Within HSE06 with spin-orbit coupling, tetragonal BiClO$_2$Sr in #107 is found to have a share of the conduction edge's spins on one axis in HSE06 of 50 %, a spin splitting at the conduction edge in HSE06 of 247 meV, a band gap with spin-orbit coupling in HSE06 of 2.91 eV, a spin splitting at the valence edge in HSE06 of 8 meV, a Rashba coefficient of the conduction edge in HSE06 of 1.56 eV Å and an overall share of the conduction edge's spins on one axis in HSE06 of 50 %. Measurements on BiClO2Sr (Cmcm) find a band gap of 3.5 eV (powder). Within HSE06 with spin-orbit coupling, orthorhombic AuHS in #39 is found to have a share of the conduction edge's spins on one axis in HSE06 of 99 %, a spin splitting at the conduction edge in HSE06 of 159 meV, a band gap with spin-orbit coupling in HSE06 of 2.27 eV, a share of the valence edge's spins on one axis in HSE06 of 99 %, a spin splitting at the valence edge in HSE06 of 2 meV and a Rashba coefficient of the conduction edge in HSE06 of 1.19 eV Å. orthorhombic AsBiK$_2$Sn$_2$ in #29 was studied in HSE06 with spin-orbit coupling, where its share of the conduction edge's spins on one axis in HSE06 equals 52 %, its spin splitting at the conduction edge in HSE06 equals 42 meV, its band gap with spin-orbit coupling in HSE06 equals 0.21 eV, its share of the valence edge's spins on one axis in HSE06 equals 66 %, its spin splitting at the valence edge in HSE06 equals 149 meV and its Rashba coefficient of the conduction edge in HSE06 equals 1.61 eV Å. tetragonal BiLaO$_4$Pb in #107 was studied in HSE06 with spin-orbit coupling, where its share of the conduction edge's spins on one axis in HSE06 equals 50 %, its spin splitting at the conduction edge in HSE06 equals 132 meV, its band gap with spin-orbit coupling in HSE06 equals 1.66 eV, its spin splitting at the valence edge in HSE06 equals 49 meV, its overall share of the conduction edge's spins on one axis in HSE06 equals 50 % and its excess of the least direct gap over the band gap with spin-orbit coupling in HSE06 equals 0.44 eV. cubic LiPbY in #216 was studied in HSE06 with spin-orbit coupling, where its share of the conduction edge's spins on one axis in HSE06 equals 50 %, its spin splitting at the conduction edge in HSE06 equals 3 meV, its band gap with spin-orbit coupling in HSE06 equals 0.87 eV, its spin splitting at the valence edge in HSE06 equals 5 meV, its linear coefficient of the conduction edge's spin splitting in HSE06 equals 0.17 eV Å and its linear coefficient of the valence edge's spin splitting in HSE06 equals 0.26 eV Å. Bi2InAlS5 in P3m1 was studied in HSE06 with spin-orbit coupling, where its share of the conduction edge's spins on one axis in HSE06 equals 50 %, its spin splitting at the conduction edge in HSE06 equals 74 meV, its band gap with spin-orbit coupling in HSE06 equals 0.45 eV, its share of the valence edge's spins on one axis in HSE06 equals 50 %, its spin splitting at the valence edge in HSE06 equals 43 meV and its Rashba coefficient of the conduction edge in HSE06 equals 1.06 eV Å. orthorhombic Cs$_2$O$_5$Te$_2$ in #38 was studied in HSE06 with spin-orbit coupling, where its share of the conduction edge's spins on one axis in HSE06 equals 98 %, its spin splitting at the conduction edge in HSE06 equals 20 meV, its band gap with spin-orbit coupling in HSE06 equals 3.16 eV, its share of the valence edge's spins on one axis in HSE06 equals 51 %, its spin splitting at the valence edge in HSE06 equals 12 meV and its Rashba coefficient of the conduction edge in HSE06 equals 0.51 eV Å. Within HSE06 with spin-orbit coupling, AgSnSeI in P3m1 is found to have a share of the conduction edge's spins on one axis in HSE06 of 50 %, a spin splitting at the conduction edge in HSE06 of 168 meV, a band gap with spin-orbit coupling in HSE06 of 1.36 eV, a spin splitting at the valence edge in HSE06 of 70 meV, a Rashba coefficient of the conduction edge in HSE06 of 1.29 eV Å and an overall share of the conduction edge's spins on one axis in HSE06 of 50 %. tetragonal BiLaO$_2$Te in #107 was studied in HSE06 with spin-orbit coupling, where its share of the conduction edge's spins on one axis in HSE06 equals 50 %, its spin splitting at the conduction edge in HSE06 equals 17 meV, its band gap with spin-orbit coupling in HSE06 equals 1.03 eV, its spin splitting at the valence edge in HSE06 equals 0.000 meV, its Rashba coefficient of the conduction edge in HSE06 equals 0.68 eV Å and its Rashba coefficient of the valence edge in HSE06 equals 0.00 eV Å. triclinic Ga$_2$H$_4$N$_2$Te$_5$ in #1 was studied in HSE06 with spin-orbit coupling, where its share of the conduction edge's spins on one axis in HSE06 equals 87 %, its spin splitting at the conduction edge in HSE06 equals 43 meV, its band gap with spin-orbit coupling in HSE06 equals 1.65 eV, its spin splitting at the valence edge in HSE06 equals 163 meV, its Rashba coefficient of the conduction edge in HSE06 equals 0.53 eV Å and its overall share of the conduction edge's spins on one axis in HSE06 equals 85 %. CdAs2 in I4122 was studied in HSE06 with spin-orbit coupling, where its share of the conduction edge's spins on one axis in HSE06 equals 86 %, its spin splitting at the conduction edge in HSE06 equals 0.000 meV, its band gap with spin-orbit coupling in HSE06 equals 0.92 eV, its share of the valence edge's spins on one axis in HSE06 equals 95 %, its spin splitting at the valence edge in HSE06 equals 4 meV and its Rashba coefficient of the conduction edge in HSE06 equals 0.13 eV Å. When CdAs2 (I4122) is measured, the band gap is 1.0 eV (approximate value, crystalline). Within HSE06 with spin-orbit coupling, monoclinic Hg$_2$PbS$_3$ in #5 is found to have a share of the conduction edge's spins on one axis in HSE06 of 98 %, a spin splitting at the conduction edge in HSE06 of 109 meV, a band gap with spin-orbit coupling in HSE06 of 1.89 eV, a spin splitting at the valence edge in HSE06 of 17 meV, a Rashba coefficient of the conduction edge in HSE06 of 1.04 eV Å and an overall share of the conduction edge's spins on one axis in HSE06 of 74 %.